Computed values

According to optB88-vdW, a neutral Hf monovacancy (next to 5 Bi, 3 Hf and 1 Ti) in ordered Hf₀.₇₅Ti₀.₂₅Bi in Pmmn, #59 (supercell size: 32 atoms, reference: pure elements) (remark: doubtful: it includes the strain energy of another functional's geometry) has a defect formation energy of 1.77 eV.

According to SevenNet-0+D3(BJ) (machine-learned potential), Ba3SiS5 in P-43m has a volume per atom of 31.0 Å³ per atom. Measurements on Ba3SiS5 (Pnma) find a volume of 27.44 Å³/atom (diffraction).

At the r2SCAN+SOC level, a Nb dopant on a Zr site in YZrN₂ in R-3m, #166 (sublattice concentration 1/7) (remark: doubtful: it includes the strain energy of another functional's geometry) shows a substitution energy of 1.70 eV.

At the TM level, Ti₂WIn in P4/mmm, #123 shows a density of electronic states g(E) within roughly 0.4 eV on either side of the Fermi level of 0.630 states/eV per atom.

At the SevenNet-0 (machine-learned potential) level, AgCuTl₂Cl₆(100) surface in I4/mmm, #139 (6.9 Å thick) shows a surface energy γ of 0.10 J/m2.

According to GAM, Y₄In₂O in P2₁/m, #11 has a calculated electronic band gap of 0.00 eV.

According to HISS, VTi₃C₃N(11-20) surface in R3m, #160 (6.0 Å thick) has a WF of 3.64 eV.

At the PBEsol level, MgV₄AlC₂ in P-6m2, #187 shows an elastic tensor component C33 of 265.4 GPa, an elastic tensor component C44 of 97.03 GPa, a Poisson's ratio (Voigt–Reuss–Hill average) of 0.205, a polycrystalline longitudinal elastic wave velocity v_l of 7.874 km s⁻¹, a polycrystalline transverse sound velocity of 4.794 km s⁻¹ and a θ_D from the mean sound velocity of 682.2 K.